First-principles data

A neutral tin vacancy (site 1 of 2) in Cu5NiSn2 [Pmm2, No. 25] (relative to the pure elements, supercell of 32 atoms) was studied in r2SCAN+rVV10 (remark: doubtful: it includes the strain energy of another functional's geometry), where its formation energy E_f equals 2.4 eV.

Within rev-vdW-DF2, a sheet of Ge2PBr [Pmn21, No. 31] (layer count 1) is found to have a mh* (harmonic average over directions) of 0.529 m_0.

A neutral nitrogen vacancy (next to 2 Hf and 4 Ti) in HfTiN [Cmmm, No. 65] (relative to the pure elements, supercell of 24 atoms) was studied in SevenNet-l3i5 (machine-learned potential), where its formation energy E_f equals 4.3 eV.

A neutral bismuth vacancy in NiAs-type PtBi (48-atom cell, Bi-rich growth conditions) was studied in DFT-PBEsol, where its formation energy E_f equals 2.1 eV.

La2Ni2In(100) surface [P4/mbm, No. 127] (film thickness 15.0 Å) was studied in DFT-PBEsol, where its electron work function equals 2.7 eV.

Within DFT-PBEsol, TiNbMo2(010) surface [Imm2, No. 44] (film thickness 4.4 Å) is found to have a mean nearest-neighbour (NN) spacing of 2.562 Å, a slab thickness between the outermost nuclei of 2.252 Å and a shortest interatomic distance of 2.561 Å.

Tin-site gallium (site 1 of 2) in Ag11CuSn4 [Fmm2, No. 42] (1 in every 8 substituted) was studied in DFT (r2SCAN), where its average DOS within approximately ±0.4 eV of the Fermi level equals 0.266 states/eV per atom.

Within DFT-PBEsol, the (11-20) surface of AlBNP [P3m1] (7.9 Å film) (remark: doubtful: it includes the strain energy of another functional's geometry) is found to have a γ_surf of 1.4 J m-2.

LaY5Nb2O14 [C2/m, No. 12] was studied in WC, where its calculated energy band gap equals 2.9 eV.

zinc-blende CdS [F-43m] was studied in DFT-PBEsol, where its lattice parameter a equals 5.824 Å. As measured, CdS (F-43m) has a = 5.832 Å (cubic, 300 K).

Within hybrid DFT (HSE06), TiSnO4(010) surface [Cmmm, No. 65] (film thickness 13.3 Å) is found to have a calculated Eg (direct) of 3.467 eV.

The (100) surface of stishovite (SiO2) [P42/mnm] (8.5 Å film) was studied in PBE+D3, where its valence band maximum below the vacuum level equals 8.6 eV. Experiment gives SiO2 (amorphous) an ionisation energy of 9.4 eV.

ZrGeO4(001) surface [I41/a, No. 88] (film thickness 13.2 Å) was studied in GLLB-SC, where its calculated energy band gap equals 6.8 eV.

Within DFT-PBE, δ′-NbN(11-20) surface [P63/mmc, No. 194] (film thickness 8.9 Å) is found to have an electron work function of 3.6 eV. Experiment gives NbN (phase not stated) a work function of 3.92 eV.

hexagonal Lu2O3 was studied in vdW-DF-C09, where its calculated energy band gap equals 3.8 eV. Measurements on Lu2O3 (Ia-3) find a band gap of 5.5 eV (optical edge).

Within DFT-PBEsol, the neutral phosphorus self-interstitial in GaP [C2/m, No. 12] (in-plane strain: -1% biaxial, plane: (11-20), cell size: 36 atoms, μ_Ga at the Ga-rich limit) is found to have a formation energy E_f of 3.5 eV.

L12 PrPt3 was studied in DFT-PBEsol, where its mean atomic volume equals 17 Å^3/atom.

beta-InGaO3 was studied in SevenNet-l3i5 (machine-learned potential), where its mean atomic volume equals 13 Å^3/atom. Experimentally, InGaO3 (P63/mmc) has a volume of 11.42 Å³/atom (diffraction).

Within PET-MAD-S 1.6 (machine-learned potential), L10 PdAu is found to have a G_Hill of 37.85 GPa, a Hill-averaged Young's modulus of 104.3 GPa, an enthalpy of mixing ΔH_mix with respect to pure Fm-3m palladium and Fm-3m gold of -78.77 meV/atom, a Voigt-Reuss-Hill Poisson ratio ν_VRH of 0.377, a polycrystalline longitudinal elastic wave velocity vl of 3.527 km/s and a polycrystalline transverse sound velocity of 1.566 km/s.

rock-salt SnSe(110) surface [Fm-3m, No. 225] (film thickness 6.4 Å) was studied in DFT-PBE (remark: doubtful: it includes the strain energy of another functional's geometry), where its γ_surf equals 0.5 J m-2.

Within LAK, the (010) surface of MgCdZn2Te4 [Cm] (8.8 Å film) (remark: doubtful: it includes the strain energy of another functional's geometry) is found to have a γ_surf of 0.3 J m-2.

Tungsten-site molybdenum (site 2 of 2) in WSiC2 [P3m1, No. 156] (1 in every 8 substituted) was studied in DFT (r2SCAN) (remark: doubtful: the cells may differ in a second way, such as a distortion that only some of them made, so their differences needn't come from the stated change), where its lattice parameter a equals 3.094 Å, its unit-cell parameter c equals 11.10 Å, its average distance from the impurity site to the 4 nearest atoms equals 2.035 Å and its ΔV/V (per-atom volumes) equals -0.111 %.

Within LDA (VWN), MoFeGa2Ge2 [P-4m2, No. 115] is found to have a net magnetic moment μ of 0.4 μB/atom.

Within DFT-PBEsol, Al3As2Sb(100) surface [Imm2, No. 44] (film thickness 6.2 Å) (remark: doubtful: the gap is so narrow that the bands may be crossed or inverted) is found to have a calculated energy band gap of 0.1 eV.

Within DFT-PBE, HfTi3O8 [P2/m, No. 10] is found to have a lattice parameter a of 4.684 Å, a length of lattice vector b of 3.044 Å, a unit-cell parameter c of 9.376 Å and a conventional unit-cell parameter β of 90.15 deg.

Within DFT-PBEsol, a (110) film of ScRu (about 9 Å thick, with Nb for the outermost Sc) is found to have an electron work function of 4.7 eV.

Within GFN1-xTB (tight binding), sulfur-site arsenic (next to 3 Mo) in TiMoS2Se2 [P3m1, No. 156] (1 in every 8 substituted) (remark: doubtful: it relaxed to a cell whose proportions differ from the given one's by over 8%) is found to have an average DOS within approximately ±0.4 eV of the Fermi level of 0.719 states/eV per atom.

Within DFT (r2SCAN), In2GaAlSb4 [I-42m, No. 121] is found to have a lattice parameter a of 6.346 Å, a unit-cell parameter c of 12.75 Å, a mass density of 5.260 g/cm^3, a mean nearest-neighbour (NN) spacing of 2.719 Å and an average bond length from In to its 4 closest atoms of 2.816 Å.

Within r2SCAN+rVV10, a neutral Se-on-Pt antisite in ZrPtS2Se2 [P3m1] (24-atom cell, from the pure elements) (remark: doubtful: it includes the strain energy of another functional's geometry) is found to have a formation energy E_f of 2.2 eV.

Within rev-vdW-DF2, a sheet of CoPAs2Cl2 [C2, No. 5] (2-layer) is found to have a cleavage energy of 0.2 J m-2.

RbMoRuAs2(100) surface [I-4m2, No. 119] (film thickness 3.9 Å) was studied in DFT-PBEsol, where its electron work function equals 4.1 eV.

Within rev-vdW-DF2, Ge5Si2C [P3m1, No. 156] is found to have an average DOS within approximately ±0.4 eV of the Fermi level of 0.098 states/eV per atom.